orthorhombic MgTaCu2 in Pmmm, #47 by PBEsol (remark: without LO-TO splitting) -> highest optical phonon frequency at Γ 263 cm⁻¹
M-yttrium orthotantalate in C2/c, #15 by PBE0 (remark: without LO-TO splitting) -> highest optical phonon frequency at Γ 832 cm⁻¹ [observed: highest zone-centre phonon 825 cm⁻¹ (powder, Raman at room temperature)]
orthorhombic vanadium digermanide (VGe2) in Fddd, #70 by PET-OMAD-S (machine-learned potential) (remark: without LO-TO splitting) -> highest optical phonon frequency at Γ 309 cm⁻¹
orthorhombic Ag2SnS2Te in Imm2, #44 by r2SCAN (remark: without LO-TO splitting) -> highest optical phonon frequency at Γ 346 cm⁻¹